Simulation summary

Q: What does PBEsol give for TaNb3As2P2 (Cm, #8)?
A: The lowest zone-center optical phonon frequency (negative if imaginary) is 130.0 cm⁻¹.

Q: What does PBEsol give for Li on the Nb site in NbO (niobium(II) oxide) (Pm-3m, #221) (doped with 16.7% lithium)?
A: The density of states N(E) averaged over approximately E_F ± 0.4 eV is 0.399 states/eV per atom.

Task: estimate the r²SCAN+D3(BJ) result for an atomically thin sheet of BiSbSe2Te (P2_1/m, #11) (1 layer thick).
Answer: calculated E_g (direct) 1.380 eV
As measured, bulk BiSbSe2Te (alloy, R-3m) has a band gap of 0.16 eV (300 K, onset of infrared transmittance).

Task: estimate the HISS result for a (11-20)-oriented surface of NaNiO6I (P312, #149) (9.9 Å thick film).
Answer: highest spin magnetic moment among all atomic sites 0.835 Bohr magnetons

Q: What does PBEsol give for Ta6Mo5Co (Immm, #71)?
A: The density of states N(E) averaged over approximately E_F ± 0.4 eV is 0.623 states/eV per atom.

Task: estimate the HSE06 result for a (11-20)-oriented surface of ordered Sc0.5In0.5N (P3m1, #156) (8.9 Å thick film).
Answer: IP 5.01 eV

Q: What does SCAN+rVV10 give for Au on the Pt site (next to 1 Al, 7 Pt and 4 Zn) in Pt5Zn2Al (Pbam, #55) (site fraction 1/20) (remark: doubtful: it includes the strain energy of another functional's geometry)?
A: The energy of substitution is 0.40 eV.

Task: estimate the PET-OMat-S (machine-learned potential) result for Zr3PtPd2Zn3 (P-62m, #189).
Answer: enthalpy of formation -0.65 eV/atom

Task: estimate the HSE12s result for the (010) surface of Hf2TiN (Immm) (10.2 Å film).
Answer: E_vac − E_F 3.37 eV

Task: estimate the r²SCAN result for a neutral Ni-on-Ir antisite in IrNi5 (P-62m) (36-atom cell).
Answer: avg. 1NN radial relaxation around the defect (+ outward, − inward) -0.024 Å and greatest distance moved by any host atom 0.025 Å

Task: estimate the PBEsol result for C on the P site (next to 1 Al and 3 Ga) in Ga7AlN6P2 (Cm, #8) (site fraction 1/4).
Answer: energy of substitution 0.99 eV

Q: What does r²SCAN give for Ru substituting for Ir (next to 4 Ir and 8 Nb) in Nb3Ir4Zn (P4/mmm) (1 in 16)?
A: The energy of substitution is 0.89 eV.

Q: What does r²SCAN give for Ni substituting for Pt in RuPtAl2 (P4/mmm) (1 in 8)?
A: The cell parameter a is 4.172 Å, the c is 3.095 Å, the avg. dopant–NN distance (8 neighbors) is 2.550 Å and the atomic volume change ΔΩ/Ω_0 is -1.000 %.

Task: estimate the N12 result for Al substituting for Si (site 2 of 2) in Ti5Si4 (P41212) (1 in 16).
Answer: density of states N(E) averaged over approximately E_F ± 0.4 eV 0.704 states/eV per atom

Task: estimate the r²SCAN result for Zr6FeGa2 (P-62m, #189).
Answer: density of states N(E) averaged over approximately E_F ± 0.4 eV 1.014 states/eV per atom

Task: estimate the HSE06 result for In on the Ag site in chalcopyrite silver aluminum diselenide (site fraction 1/8).
Answer: calculated largest gap near E_F 0.874 eV and calculated energy gap between occupied and unoccupied states 0.496 eV
In experiments on undoped AgAlSe2 (I-42d), the band gap is 2.55 eV.